As measured, SnF2 (P212121) has a volume of 18.11 Å³/atom (diffraction). We ran DFT-r2SCAN on SnF2 [P4/nmm] and found that its mean atomic volume is 21.4 Å3/atom.

When rhombohedral Lu$_2$ZrS [R-3m] is calculated with DFT-r2SCAN, the theoretical density is 8.33 g/cm^3, the cohesion energy is 5.30 eV per atom and the D(E$_F$) is 0.874 per eV per atom.

We ran DFT-r2SCAN on monoclinic CaNb$_2$O$_3$(PO$_4$)$_2$ [C2/c] and found that its mean atomic volume is 13.2 Å3/atom.

When rhombohedral RbNa$_3$TiS$_4$ [R3m] is calculated with an optimally tuned hybrid (PBE-based), the tuned percentage of short-range HF exchange is 37.2 % and the spread Ω of the Wannier function used in the optimal tuning is 7.00 Å².

We ran DFT-r2SCAN on monoclinic Ba$_2$As$_2$O$_7$ [C2] and found that its high-frequency relative permittivity is 2.85, its lowest zone-center optical phonon frequency is -42 cm⁻¹ and its maximum phonon frequency ω$_{max}$ at Γ (with NAC) is 922 cm⁻¹.

We ran DFT-r2SCAN on hexagonal AuRhO$_2$ [P6$_3$/mmc] and found that its net magnetic moment μ is 0.00 μ_B/atom.

We ran r²SCAN+rVV10, averaged at 300 K on Cs$_2$AgSbCl$_6$ double perovskite and found that its direction-averaged hole mass is 0.42 m0.

When NaAsF6 [P1] is calculated with DFT-r2SCAN, the theoretical density is 3.15 g/cm^3.

Experimentally, CaAu2 (Imma) has a volume of 21.88 Å³/atom (diffraction). We ran DFT-r2SCAN on CaAu2 [I4/mmm] and found that its mean atomic volume is 21.4 Å3/atom.

We ran DFT-PBE on orthorhombic AcSn$_2$ [Cmcm] and found that its theoretical density is 7.73 g/cm^3, its energy above the convex hull of competing phases is 51 meV atom⁻¹, its cohesion energy is 3.90 eV per atom and its D(E$_F$) is 0.62 per eV per atom.

We ran DFT-r2SCAN on cubic NaHfOsH$_6$ [F-43m] and found that its mean atomic volume is 8.5 Å3/atom.

We ran r²SCAN+rVV10, from the optical spectrum on CaY2Te3 [P63/mmc] and found that its ω$_p$,intra is 3.08 eV.